CsInCl3 (I4/m) by MS2 => atomic volume 32.4 A^3/atom
2H-SnS2 (#164) by revPBE+D3 (remark: the highest polar mode's) => zone-centre transverse optical phonon frequency 336 cm⁻¹
rock-salt BaS by optB86b-vdW => formation energy per atom -2.25 eV/atom; vs experimental value: formation enthalpy -460 kJ/mol (298 K, tabulated standard enthalpy)
TiN by DFT-r2SCAN => P-wave velocity 10.2 km/s, S-wave velocity VS 6.11 km/s, Debye temperature (ΘD) 949 K; vs experimental value: longitudinal speed of sound 9.4 km/s (Brillouin scattering), transverse speed of sound 5.72 km/s (Brillouin scattering), Debye temperature 636 K (B1, calorimetric, computed per mole of metal atoms, not per mole of all atoms, low-temperature specific heat)
Ni3TeO6 (#146) by RPBE => net spin moment 0.20 Bohr magnetons per atom
Cr2(SO4)3 (R-3) by PBE0 (remark: in its own antiferromagnetic order) => net spin moment 0.00 Bohr magnetons per atom
AlB2-type ZrB2 (#191) by r2SCAN+D4 => atomic volume 10.2 A^3/atom; vs experimental value: volume 10.18 Å³/atom (diffraction)
KFeO2 (#61) by PBE+D3 => atomic volume 15.4 A^3/atom; vs experimental value: volume 15.55 Å³/atom (diffraction)
BiSbTeSe2 (#160) by DFT-PBE => formation energy per atom -0.29 eV/atom
Ba2InSbSe5 (#36) by HSEsol => calculated smallest valence-to-conduction band separation at the same k-point 2.02 eV
NiCO3 (#167) by B3LYP => lattice parameter a 4.635 Å, length of lattice vector c 14.975 Å; vs experimental value: a = 4.598, c = 14.723 Å (calcite type, 299 K, X-ray diffraction)
kesterite-type Cu2ZnSnS4 by r2SCAN0 => formation energy per atom -0.67 eV/atom; vs experimental value: formation enthalpy -468 kJ/mol (at 298 K, by reaction calorimetry from simple sulphides)
CsSbS2 (#14), geometry optimized at the r²SCAN+rVV10 level by G₀W₀@r2SCAN => calculated smallest valence-to-conduction band separation at the same k-point 3.29 eV
stannite Cu2CdSnSe4 (I-42m) by r2SCAN+rVV10 => binding energy per atom relative to free atoms 3.42 eV/atom
Cs2AgInCl6 double perovskite (#225) by optB88-vdW => atomic volume 29.0 A^3/atom; vs experimental value: volume 28.68 Å³/atom (213 K, diffraction)
reedmergnerite (NaSi3BO8) by rev-vdW-DF2 => formation energy per atom -2.75 eV/atom